| Compound | Symmetry | Case | Functional | Remark | Calculated E_gap [eV] | experimental value |
|---|---|---|---|---|---|---|
| selenium | C2, no. 5 | - | PBE+D3(BJ) | - | 0.45 | Se (hexagonal selenium, P3121): band gap 1.8 eV (quoted experimental value) |
| NbTiSi4(010) | Amm2, no. 38 | thickness t = 3.5 Å | r2SCAN meta-GGA | - | 0.00 | - |
| CdI2-type tin diselenide | - | - | HSE06 hybrid DFT | - | 0.99 | band gap 1.0 eV |
| InBi2SbTe3Se3 | Cm, no. 8 | - | DFT-LDA | doubtful: the gap is so narrow that the bands may be crossed or inverted | 0.08 | - |
| AuAlTe2 | R3m | (11-20) surface, 6.7 Å film | vdW-DF-cx | - | 0.00 | - |
| GeSiO4(100) | Cmmm, no. 65 | thickness t = 12.1 Å | HSE06@PBE | - | 4.74 | - |
| 2H-MoTe2 | P63/mmc | - | DFT (PBEsol) | - | 0.69 | band gap 1.0 eV (single crystal, resistivity versus temperature) |
| wurtzite indium nitride(11-20) | P63mc, no. 186 | thickness t = 3.6 Å | DFT (PBE) | - | 1.07 | bulk InN (P63mc): band gap 0.7 eV (300 K, direct) |
| lanthanum yttrium oxide(11-20) | P3m1, no. 156 | thickness t = 5.7 Å | DFT (PBE) | - | 2.54 | - |
| SC16 gallium arsenide(110) | - | thickness t = 7.3 Å | WC | doubtful: the cells may differ in a second way, such as a distortion that only some of them made, so their differences needn't come from the stated change | 0.69 | GaAs (phase not stated): band gap 1.5 eV (single crystal, (110) face, n-type, tunneling gap at clean surface region, scanning tunneling spectroscopy) |
| α-quartz SiO2 | P3121 | (0001) surface, 5.5 Å film | PBE0@PBE | - | 6.17 | bulk SiO2 (quartz, P3121): band gap 9.0 eV (approximate) |
| InSc2YN4(100) | I4/mmm, no. 139 | thickness t = 7.0 Å | RPBE | - | 1.07 | - |
| ZB indium phosphide(110) | - | thickness t = 10.4 Å | HSE06@PBE | - | 1.69 | bulk InP (F-43m): band gap 1.42 eV (Varshni fit to 0 K) |
| zinc silicon nitride(11-20) | R3m, no. 160 | thickness t = 9.1 Å | HSE06@PBE | - | 2.58 | - |
| chalcopyrite BeSiN2 | I-42d | (110) surface, 7.2 Å film | HSE06 hybrid DFT | - | 3.61 | - |
| rock-salt scandium nitride(001) | - | thickness t = 11.2 Å | revPBE | - | 0.00 | bulk ScN (Fm-3m): band gap 0.9 eV |
| ferroelectric lithium tantalate | R3c, no. 161 | - | HSE06 hybrid DFT | - | 5.18 | band gap 4.71 eV (UV absorption edge) |
| SnHfO4 | Cmmm, no. 65 | - | optB88-vdW | - | 2.11 | - |
| corundum (alumina) | - | (0001) facet, thickness t = 8.7 Å | r2SCAN meta-GGA | - | 5.68 | bulk Al2O3 (α, R-3c): band gap 8.7 eV (single crystal) |
| AlFe | Pm-3m | (110) surface, 8.0 Å film | DFT-LDA | - | 0.00 | bulk AlFe (Pm-3m): band gap 0 eV (metallic, no gap) |
| rhombohedral BiAlO3 | R3c | (11-20) surface, 5.4 Å film | HSE06@PBE | - | 3.70 | - |
| In5P3As2 | I-4m2 | (100) surface, 4.2 Å film | PBE+D3(BJ) | - | 1.66 | In5P3As2 (alloy, F-43m): band gap 0.93 eV (film, 4 K, photoluminescence) |
| SnBiSbTe4 | R-3m | sheet, 2 layers | HSE06 hybrid DFT | - | 0.73 | - |
| SnTe | R-3m | - | HSEsol | - | 0.00 | SnTe (Fm-3m): band gap 0.18 eV |
| La2WO6 | I-42m | - | DFT (PBEsol) | - | 4.07 | - |
| Ti2CaBaO6 | P4/mmm, no. 123 | - | PBE0 | - | 3.95 | - |
| ZrS2 | P21/c | (001) surface, 9.3 Å film | HSE06@PBE | - | 2.06 | bulk ZrS2 (phase not stated): band gap 1.68 eV (single crystal, 298 K, indirect, E perpendicular to c, optical transmission) |
| titanium dioxide | Pnma, no. 62 | - | WC | - | 2.87 | TiO2 (phase not stated): band gap 3.05 eV (at T above 800 K) |
| rock-salt BaS | Fm-3m | - | GW (G0W0@PBE) | - | 3.41 | band gap 3.78 eV (rock salt, indirect) |
| SnGeN2 | Ima2, no. 46 | - | HSE06@PBE | - | 1.09 | - |
| antiferrodistortive strontium titanate | - | - | DFT (PBEsol) | - | 1.97 | band gap 3.26 eV (perovskite, single crystal, 3 K, optical absorption) |
| SrNi2Ge2 | I4/mmm | (101) surface, 3.8 Å film | r2SCAN+rVV10 | - | 0.00 | bulk SrNi2Ge2 (ThCr2Si2 type, I4/mmm): band gap 0 eV (a metal, no gap) |